Calculated properties

Formula & Space group & Case & Theory & Remark & Result & measured \\
\hline
VZrS$_2$Se$_2$ & No. 164 & P = 2 GPa & rev-vdW-DF2 & - & lattice parameter a 3.489 Å; cell parameter along the c axis 11.43 Å; volumetric mass density 5.019 g/cc; mean distance to the closest neighbouring atom 2.522 Å; shortest Zr–X distance (X in the first shell) 2.534 Å; d$_{max}$ from Zr to its first coordination shell 2.534 Å & - \\
GeH$_3$Cl (germyl chloride) & No. 36 & P = 1 GPa & HSE06+BSE & - & binding energy E$_b$ of the lowest-energy direct exciton 1.198 eV; lowest bright exciton energy 4.986 eV; n$_{BSE}$(589 nm) 1.919 & - \\
ordered Sn$_{0.5}$Ge$_{0.5}$Pb$_5$ & No. 156 & - & PBEsol & - & bulk modulus B 33 GPa & - \\
Sn3VSe3Te5 & P3m1 & on the lattice of Mo3VSe3Te5 & BEEF-vdW & - & calculated band gap 0.00 eV & - \\
CoPt$_7$ & No. 225 & - & HISS & - & cell volume per atom 14.8 Å^3/atom & - \\
TiCoIrAl & No. 93 & - & r2SCAN & - & D(E) averaged from about 0.4 eV below to about 0.4 eV above E$_F$ 0.307 states/eV per atom; spin polarization near E$_F$ 74.52 %; isotropic shear modulus μ (Hill approximation) 101.8 GPa; E$_{Hill}$ 261.0 GPa; elastic modulus C$_{11}$ 298.4 GPa; elastic modulus C$_{12}$ 151.0 GPa & - \\
C$_{26}$H$_{34}$N$_4$ & No. 2 & P = 2 GPa & HSE06+D3 & - & cell volume per atom 7.2 Å^3/atom & C26H34N4 (P-1) at ambient pressure: volume = 8.30 Å³/atom (173 K, diffraction) \\
ZrSnSSe$_3$ & - & ultrathin sheet, in-plane uniaxial ε = +2%, ⊥ shortest lattice translation, other dimensions kept constant & HSE06 & - & calculated smallest direct gap 1.394 eV & - \\
SrCuSe$_2$ & No. 123 & - & SevenNet-0 (machine-learned potential) & without LO-TO splitting & ω$_{max}$(Γ) 151 cm^-1 & - \\
ordered Mg$_{0.5}$Cd$_{0.5}$Se & No. 123 & - & HSE06 & - & calculated band gap 0.41 eV & - \\
Ti$_8$AgAuIn$_6$ & No. 139 & - & MACE-MPA-0 (machine-learned potential) & - & bulk modulus B 98 GPa & - \\
La$_3$Sn$_4$Ge$_2$ & No. 12 & - & PBEsol & - & cell volume per atom 26.8 Å^3/atom & - \\
full-Heusler Co$_2$FeSi & - & uniaxially strained by +3% along [111], zero transverse strain & PET-OMat-S (machine-learned potential) & - & strain energy E$_s$ 9.605 meV per atom; uniaxial normal stress (compression negative) 8.936 GPa & - \\
ZrTiVN3 & P3m1 & -3% biaxial strain in the (11-20) plane & LDA & - & D(E) averaged from about 0.2 eV below to about 0.2 eV above E$_F$ 0.498 states/eV per atom; strain energy E$_s$ 33.84 meV per atom; mean biaxial stress (tension positive) -19.11 GPa & - \\
Zn$_3$Hg$_2$S$_4$Te & No. 44 & - & WC & doubtful: it includes the strain energy of another functional's geometry & E$_{form}$ -0.57 eV/atom & - \\
Ni7Cu2 & P-31m & - & LDA & - & magnetic moment 0.37 μB per atom & - \\
SnS$_2$ (tin(IV) sulfide) & No. 166 & P = 4 GPa & rev-vdW-DF2 & - & electron effective mass m* 0.34 m0 & - \\
Mn$_2$Co$_3$In & No. 65 & - & PET-OMat-S (machine-learned potential) & - & E$_{form}$ 0.05 eV/atom & - \\
LuScSb & No. 139 & - & PBEsol & - & bulk modulus B 77 GPa & - \\
Li$_2$FeGeSe$_4$ & No. 31 & - & PET-OMat-S (machine-learned potential) & - & cell volume per atom 23.8 Å^3/atom & - \\
Pb4SSe2Te & Cccm & - & LDA & - & reflectance (589 nm) 63.07 %; refractive index at a wavelength of 589 nm 6.119; refractive index at a wavelength of 193 nm 1.156; extinction coefficient k at 193 nm 1.397 & - \\
W$_2$Mo$_5$ & No. 139 & - & PBEsol & - & elastic modulus C$_{33}$ 510.5 GPa; elastic modulus C$_{44}$ 118.2 GPa; Voigt-Reuss-Hill Poisson ratio ν$_{VRH}$ 0.301; longitudinal wave velocity of the polycrystalline aggregate 6.018 km s⁻¹; aggregate shear-wave velocity V$_S$ 3.211 km s⁻¹; Debye temperature from elastic wave velocities 429.0 K & - \\
In$_2$B$_2$As$_3$P & No. 42 & - & PET-OMat-S (machine-learned potential) & without LO-TO splitting & ω$_{max}$(Γ) 572 cm^-1 & - \\
In3Ga2P5 & P4/mmm & - & PBEsol & - & reflectance (589 nm) 63.37 %; refractive index at a wavelength of 589 nm 3.345; extinction coefficient k at 589 nm 4.201; refractive index at a wavelength of 193 nm 0.827; extinction coefficient k at 193 nm 2.419 & - \\